sodium lithium copper oxide NaLi3Cu4O4 (Imm2) | PBEsol+U (remark: doubtful) | electron effective mass: 0.71 m_e
tantalum niobium tungsten carbide Ta2NbWC4 (P3m1), Bi(Ta) defect (site 2 of 2), 1 in 8 | SevenNet-l3i5 (machine-learned potential) | substitution energy E_sub: 6.52 eV
B2 FeRh (Pm-3m), (110) surface plane, 10.6 Å film | PBEsol | DOS within ~0.2 eV of E_F: 0.902 states/eV per atom | degree of spin polarisation around E_F: -65.43 % | maximum spin magnetic moment on a single atom: 3.223 μ_B
orthorhombic Ag2SO4 (Fddd) | LDA (remark: doubtful: it includes the strain energy of another functional's geometry) | ΔE_f: -1.07 eV/atom [observed: formation enthalpy -715 kJ/mol (orthorhombic, 298 K)]
graphite (C) (P6_3/mmc), V(C)[0] defect (site 2 of 2), 48-atom cell, from the pure elements | r2SCAN+rVV10 (remark: doubtful) | ΔE_f: 8.28 eV
MoCrSi2 (P21), (001) surface, 4.7 Å film | PBEsol | vacuum work function: 4.23 eV
lanthanum yttrium aluminum oxide La3YAl4O12 (Im-3m) | PBE (remark: doubtful: the cell and its end members may not have kept one structure) | mixing energy relative to LaAlO3 and YAlO3 in the Pm-3m structure: 3.245 meV per atom
TiNbGe2Si2 (C2), (100) surface plane, 4.3 Å film | PBEsol (remark: doubtful: the k-mesh, or the interpolation on it, may be too coarse) | DOS within ~0.2 eV of E_F: 0.517 states/eV per atom
fluorite-type PtAl2 | r2SCAN | DOS within ~0.4 eV of E_F: 0.375 states/eV per atom
hafnium titanium boride HfTiB2 (P2_1/m), B(i)[0] defect, 32-atom cell, from the pure elements | PBEsol (remark: doubtful: it includes the strain energy of another functional's geometry) | ΔE_f: 0.66 eV
Cu-Bi compound CuBi (P6_3/mmc), (10-10) surface plane, 15.0 Å film | CHGNet 0.3.0 (machine-learned potential) | surface energy: 0.37 J/m^2
AlIn3Sb4 (P-43m) | PBEsol | mixing energy relative to InSb and AlSb in the F-43m structure: 5.639 meV per atom
In2Al2PAs3 (Cm), (010) surface, 6.1 Å film | LDA | surface energy: 0.80 J/m^2
TaSn2S3Se3 (Cm), ultrathin sheet, 1 layer | r2SCAN+D3(BJ)+SOC (remark: doubtful) | vacuum work function: 5.46 eV
W2GeSi3 (Amm2), (010) surface plane, 9.2 Å film | PBEsol (remark: doubtful: it includes the strain energy of another functional's geometry) | surface energy: 2.37 J/m^2
Ge2TeSe (Pmc2_1), ultrathin sheet, 3 layers | PBE0@PBE (remark: doubtful) | E_vac − E_VBM: 4.53 eV
mackinawite (FeS) (P4/nmm) | rVV10 | volume: 16.4 Å^3/atom [observed: volume 16.98 Å³/atom (diffraction)]
Pb6S3Se2Te (C2/m) | PBEsol | volume: 27.7 Å^3/atom
PbGe3STe3 (Pm) | rev-vdW-DF2 | ρ_calc: 6.291 g/cm3 | average nearest-neighbor distance: 2.688 angstrom | lattice parameter along the a axis: 4.513 angstrom | unit-cell edge length b: 4.147 angstrom | β angle of the conventional unit cell: 90.55 degrees | average distance from Te to the nearest atom: 2.784 angstrom
rubidium calcium fluoride RbCaF3 (Pm-3m), V(Rb)[0] defect, 40-atom cell | PBEsol | calculated largest energy gap near the Fermi level: 6.640 eV | calculated highest occupied to lowest unoccupied eigenvalue gap: 0.000 eV [observed: undoped RbCaF3 (Pm-3m): band gap 10.9 eV]
C54 TiSi2 (Fddd), vanadium on the titanium site, 8.33% V | r2SCAN | DOS within ~0.4 eV of E_F: 0.324 states/eV per atom
Au (Fm-3m), (111) surface plane, 16.5 Å film | PBEsol | surface energy: 0.97 J/m^2 [observed: Au (fcc, Fm-3m): mean surface energy 1.4 J/m² (solid surface tension)]
yttrium scandium aluminum nitride Y2Sc2AlN5 (R3m), Hf(Y) defect (site 1 of 2), 1 in 6 | PBEsol | lattice parameter along the a axis: 3.214 angstrom | c lattice constant: 39.07 angstrom | average distance from the dopant site to its 6 nearest neighbors: 2.223 angstrom | ΔV/V (per-atom volumes): -1.530 %
As4P (Cm), Si(As) defect (site 3 of 8), 1 in 24 | LDA | DOS within ~0.4 eV of E_F: 0.160 states/eV per atom
SnSi5C6 (P3m1), Si(C)[0] defect (site 5 of 6), 48-atom cell, from the pure elements | WC (remark: doubtful: it includes the strain energy of another functional's geometry) | ΔE_f: 3.71 eV
In3AlGa2P3As3 (Cm), Pb substituting for Ga, 1 in 8 | PBE+D3(BJ) (remark: doubtful: it includes the strain energy of another functional's geometry) | substitution energy E_sub: 1.25 eV
hafnium zirconium selenide HfZr3Se8 (P-3m1), ultrathin sheet, 3 layers | PBE+D3(BJ) (remark: doubtful) | cleavage energy E_cl: 0.53 J/m^2
Sn2GeSeTe2 (P2_1/m), (010) surface plane, 4.3 Å film | PW91 | conduction band minimum below the vacuum level: 3.69 eV
YBr (P-3m1), sheet, 1 layer | PET-OMat-S (machine-learned potential) (remark: doubtful: it includes the strain energy of another functional's geometry) | ΔE_f: -1.32 eV/atom
HfTi3O8 (P2), F substituting for O (site 3 of 4), 12.5% F | vdW-DF | calculated largest energy gap near the Fermi level: 2.763 eV | calculated highest occupied to lowest unoccupied eigenvalue gap: 0.000 eV
Zr2CN (P4/mmm), neutral C vacancy, 32-atom cell, from the pure elements | PBEsol | ΔE_f: 1.20 eV
stishovite (SiO2) (P4_2/mnm), (100) surface plane, 16.9 Å film | SCAN (remark: doubtful: it includes the strain energy of another functional's geometry) | surface energy: 1.44 J/m^2 [observed: SiO2 (amorphous): mean surface energy 0.26 J/m² (296 K, total surface energy (enthalpy), heat of solution)]